{"formula": "CrSn2", "sg": "#180", "xc": "GGA-PBEsol", "volume per atom [Å^3/atom]": 19.6, "experimental value": "CrSn2 (Fddd): volume = 19.68 Å³/atom (diffraction)"}
{"formula": "Ta3NbO10", "sg": "#8", "xc": "HSE", "calculated band-gap energy [eV]": 3.31}
{"formula": "CrMn2Co", "sg": "#225", "xc": "DFT-LDA", "remark": "doubtful", "volume per atom [Å^3/atom]": 10.6}
{"formula": "Cd3Zn3SeTe5", "sg": "P2/m", "case": "at 4.5 GPa", "xc": "GGA-PBEsol", "volume per atom [Å^3/atom]": 22.5}
{"formula": "Ca6SO2I6", "sg": "#162", "xc": "r2SCAN+D3(BJ)", "density ρ [g/cm3]": 4.131, "average distance from each atom to its closest neighbor [Å]": 2.775, "cell parameter a [Å]": 6.947, "c lattice constant [Å]": 10.25, "average I-site bond length (3 nearest neighbors) [Å]": 3.050}
{"formula": "MgTlO6Br", "sg": "#163", "xc": "HSE", "calculated band-gap energy [eV]": 1.25}
{"formula": "TaSn2", "sg": "#181", "xc": "r²SCAN", "ΔHf [eV per atom]": 0.13}
{"formula": "Hf2FeIn", "sg": "#123", "xc": "r²SCAN", "remark": "doubtful: it relaxed to a cell whose proportions differ from the given one's by over 8%; without LO-TO splitting", "maximum zone-center phonon frequency (no LO-TO splitting) [cm^-1]": 176}
{"formula": "La2NBr2", "sg": "P-3m1", "xc": "r2SCAN+D3(BJ)", "volume per atom [Å^3/atom]": 26.3}
{"formula": "Hf5Zn2Al", "sg": "I4/mmm", "xc": "PET-MAD-S 1.6 (machine-learned potential)", "isotropic shear modulus μ (Hill approximation) [GPa]": 47.36, "VRH Young's modulus [GPa]": 123.8, "elastic stiffness c11 [GPa]": 139.5, "elastic stiffness c12 [GPa]": 85.27, "elastic stiffness c13 [GPa]": 93.13, "elastic stiffness c33 [GPa]": 141.6}
{"formula": "Y2Co5P2", "sg": "#123", "xc": "PET-OMat-S (machine-learned potential)", "ΔHf [eV per atom]": -0.56}
{"formula": "stibnite Sb2S3", "sg": "Pnma", "case": "-0.75% uniaxial strain along [001]", "xc": "rev-vdW-DF2", "direction-averaged hole mass mh (harmonic mean) [m_e]": 0.768, "E_strained − E_unstrained [meV atom⁻¹]": 0.209, "axial stress under uniaxial loading (tensile positive) [GPa]": -0.348}